Crystal & Space group & Case & lab value & Theory & Remark & Result \\
\hline
ordered Ge0.5Si0.5O2 & Pmn2_1 & (100) face, 5.6 Å film & - & GGA-PBEsol & - & nearest-neighbor distance averaged over all atoms 1.716 Å; extent of the slab's atomic coordinates along the surface normal 5.903 Å; minimum nearest-neighbour distance 1.671 Å \\
LaY2H6F3 & R-3m & - & - & r²SCAN & doubtful & mh* (harmonic average over directions) 0.230 m_e \\
MgCr2Se4 & Fd-3m & - & - & PBEsol+U & - & largest on-site spin moment 3.397 Bohr magnetons \\
lead metastannate & Cmcm & neutral vacant Sn site, 30-atom cell & undoped PbSnO3 (Fd-3m): band gap 2.8 eV (powder, UV-vis diffuse reflectance) & PBEsol+D3(BJ) & - & calculated widest DOS gap near the Fermi level EF 1.448 eV; calculated highest occupied to lowest unoccupied eigenvalue gap 0.736 eV \\
ordered InAs0.5P0.5 & P-4m2 & - & - & LDA & - & mass density 5.358 g cm⁻³; nearest-neighbor distance averaged over all atoms 2.552 Å; mean separation ⟨d⟩ between arsenic and its 4 closest neighbors 2.593 Å; mean separation ⟨d⟩ between phosphorus and its 4 closest neighbors 2.538 Å \\
TaMnB4 & R3m & neutral vacant Mn site, under +1% of biaxial strain in the (0001) plane, 24-atom cell, from the pure elements & - & GGA-PBEsol & - & ΔEf 2.9 eV \\
HfSiC2 & P3m1 & (11-20) face, 8.3 Å film & - & GGA-PBE & - & nearest-neighbor distance averaged over all atoms 1.955 Å; extent of the slab's atomic coordinates along the surface normal 7.164 Å; minimum nearest-neighbour distance 1.783 Å \\
hcp ruthenium & P6_3/mmc & (11-20) face, 9.5 Å film & - & SevenNet-l3i5 (machine-learned potential) & - & specific surface energy 3.2 J/m^2 \\